Simulation summary

We ran HSE06+D3 on Rb5Li6B11O22 (C2) and found that its theoretical band gap Eg is 6.23 eV.
When monoclinic GaTe (C2/m) (on the r2SCAN+rVV10 structure) is calculated with B3LYP (remark: it relaxed far from the starting structure), the theoretical band gap Eg is 2.00 eV. Experimentally, GaTe (C2/m) has a band gap of 1.8 eV (layered, 0 K).
We ran optB86b-vdW on MgFe2O4 (Imma) and found that its theoretical band gap Eg is 0.00 eV.
We ran r2SCAN+D4 on holmium orthocobaltite (#62) (remark: 4f levels left out) and found that its theoretical band gap Eg is 1.06 eV.
When Er2CdS4 spinel (r2SCAN-optimized structure) is calculated with HSE06 (remark: 4f levels left out), the theoretical band gap Eg is 2.10 eV. In experiments on it, the optical gap is 1.8 eV (spinel, approximate, optical absorption).
When vanadyl molybdate (#85) (using the Hubbard-U-corrected r2SCAN-rVV10 structure) is calculated with G₀W₀@r2SCAN, the theoretical band gap Eg is 2.32 eV. In the lab, VMoO5 (P4/n) shows a band gap of 1.6 eV (photoacoustic spectroscopy).
We ran HSE06 on demicheleite-(Cl) (bismuth thiochloride) and found that its theoretical band gap Eg is 2.80 eV. Experiment gives BiSCl (Pnma) a band gap of 1.89 eV (SbSI type).
When 1T-titanium disulphide is calculated with HSE06, the theoretical band gap Eg is 0.75 eV. Experiment gives it a band gap of 0.3 eV (give or take 0.1, an indirect gap, at an unstated temperature, by angle-resolved photoemission, on a nearly stoichiometric sample).
We ran HSE06 on Nb3Se5Cl7 (#11) (remark: it relaxed far from the starting structure) and found that its theoretical band gap Eg is 2.26 eV. Experimentally, it has a band gap of 1.49 eV (monoclinic, 300 K).
When CsYZnSe3 (#63) (geometry: r2SCAN-rVV10) is calculated with HISS, the theoretical band gap Eg is 3.43 eV. In experiments on it, the band gap is 2.29 eV ((001) face, optical).
We ran PBE0 on spinel ZnSc2S4 and found that its theoretical band gap Eg is 2.26 eV. Experimentally, it has a band gap of 2.07 eV (powder, diffuse reflectance).
We ran DD-RSH-CAM with spin-orbit coupling on CsTa3O6(SeO3)2 (#164) (r2SCAN-optimized structure) and found that its theoretical band gap Eg is 5.72 eV.